chalcopyrite CdSnAs2
functional: PBE0
incompressibility: 56 GPa

hexagonal close-packed Re
functional: vdW-DF2
incompressibility: 307 GPa
measured: bulk modulus = 350 GPa (hcp, 298 K, isothermal, Birch-Murnaghan fit, X-ray diffraction compression)

chalcopyrite CuGaTe2 (#122)
functional: PET-OMAD, Reuss's bound at 300 K, on a structure that the potential relaxed and DFT didn't
incompressibility: 52 GPa
measured: bulk modulus = 51.5 GPa (from speeds of sound)

CuMnO2 (C2/m)
functional: SCAN
incompressibility: 132 GPa
measured: bulk modulus = 116 GPa (monoclinic distorted delafossite, powder, synchrotron XRD in diamond anvil cell)

ZnTe (F-43m)
functional: r²SCAN+rVV10, Reuss's bound at 300 K
incompressibility: 51 GPa
measured: bulk modulus = 50 GPa

hcp Hf
functional: r²SCAN
incompressibility: 113 GPa
measured: bulk modulus = 109 GPa

tetragonal CsPb2Br5
functional: r²SCAN+D4, Reuss's bound, as under hydrostatic pressure
incompressibility: 15 GPa
measured: bulk modulus = 11.5 GPa (tetragonal layered, high-pressure diffraction)

fluorite ThO2
functional: MS2
incompressibility: 204 GPa
measured: bulk modulus = 193 GPa (fluorite)